## α-MnAs (space group P6_3/mmc)
OFR2 results
energy of formation: -0.32 eV/atom
measured: formation enthalpy -57.3 kJ/mol (kaneite, single crystal, 298.15 K)

## AlTa3 (space group Pm-3n)
DFT (r2SCAN) results
volume: 17.3 Å³/atom

## Ag2In2SiS6 (space group Cc)
DD-r2SCANH with spin-orbit coupling results
computed band gap: 2.54 eV
measured: optical gap 2.06 eV (single crystal, 200 K)

## La8Si5ON14 (space group P-1)
DFT (r2SCAN) results
shear modulus: 69 GPa
Young's modulus: 178 GPa

## In2PdSr (space group Cmcm)
DFT (r2SCAN) results
mean energy of a set of vacancies: 1.08 eV

## ordered KMg0.5Zn0.5F3 (space group Fm-3m)
hybrid DFT (HSE06) results
computed band gap: 8.35 eV

## Ni20B8Cl (space group P-1), no spin
DFT (r2SCAN) results
energy of formation: -0.13 eV/atom

## Au2TlBi4 (space group P42/mnm), (201) surface
r2SCAN+rVV10 results
remark: perhaps lowered by a distortion
surface energy: 0.46 J/m2

## Cu2CdSiTeSe3 (space group Cm), neutral Cu vacancy
r2SCAN with the RPA's correction results
energy of a vacancy of Cu with the RPA's correction: 0.54 eV

## PdAcSi (space group P6_3/mmc)
DFT (r2SCAN) results
energy of formation: -0.93 eV/atom

## Al2Tc3Si4 (space group C2)
DFT (r2SCAN) results
bulk modulus: 216 GPa

## SnCa3Te4 (space group R-3m)
DFT (r2SCAN) results
energy of formation: -1.49 eV/atom

## Ti3NbSi3 (space group Pm-3m)
DFT (r2SCAN) results
energy of formation: -0.14 eV/atom

## Cd2Au4Sr (space group I4/mmm), (112) surface plane
DFT (r2SCAN) results
work function: 3.77 eV

## YWO4 (space group Cmmm)
DFT (r2SCAN) results
net moment: 0.00 μB/atom

## Ga4SrO7 (space group C2/c), Li_i
DFT (r2SCAN) results
remark: may include the filling of a band
binding energy of one added Li atom: 0.49 eV
voltage for one added Li atom: 0.49 V

## CdCa2As2 (space group Cmc2_1)
optB86b-vdW results
computed band gap: 0.94 eV
measured: band gap 1.0 eV (UV/vis absorption)

## Ti2In2O7 (space group C2/m), (20-1) surface plane
DFT (r2SCAN) results
surface energy: 1.11 J/m2

## ZnRu63 (space group Fmm2)
DFT (r2SCAN) results
shear modulus: 201 GPa
Young's modulus: 503 GPa

## MgHg2S3 (space group Imm2), interstitial H
a hydrogen-like model (on r2SCAN+rVV10's band mass) results
remark: a hydrogen-like estimate
defect's deepest level, from the nearer band edge: 0.01 eV
defect's donor level, below the conduction-band bottom: 0.01 eV

## SnAs3 (space group R-3m)
DFT (r2SCAN) results
energy of formation: -0.04 eV/atom

## Mo31O48Se (space group R3)
r2SCAN+U results
energy of formation: -1.85 eV/atom

## InHf2 (space group I4/mcm)
DFT (r2SCAN) results
energy of formation: -0.11 eV/atom

## TiLaNaO4 (space group P4/nmm)
hybrid DFT (HSE06) results
energy of formation: -3.09 eV/atom

## In4S3 (space group Pnnm)
r2SCAN+rVV10 results
density: 5.20 g/cm³
energy above competing phases: 21 meV/atom
cohesive energy: 3.42 eV/atom

## Ti4AlN2 (space group Cmcm), (130) surface
the study of adsorption in HSE06 (starting from r2SCAN's structures) results
adsorption energy of H by HSE06: -1.20 eV
adsorption energy of OH by HSE06: -1.943 eV
adsorption energy of H less that of OH by HSE06: 0.74 eV

## TiNbC2 (space group I41/amd), slab: large
DFT (r2SCAN) results
adsorption energy of F by r2SCAN: -0.865 eV

## Ca3Ag3Ga8 (space group Immm), (130) surface
DFT (r2SCAN) results
work function: 3.97 eV

## Hf2B3 (space group R-3m), (0001) surface
r2SCAN+rVV10 results
work function: 4.90 eV

## SnGaCo2 (space group Fm-3m)
DFT (r2SCAN) results
energy of the cheapest swap of two unlike atoms: 0.23 eV

## SrAg4Al6 (space group P-6m2)
DFT (r2SCAN) results
shear modulus: 31 GPa
Young's modulus: 82 GPa

## WCo (space group P63/mmc), (10-10) surface
RPBE results
remark: on (10−10), nearest to Co
barrier to splitting gaseous N2 in RPBE: 0.07 eV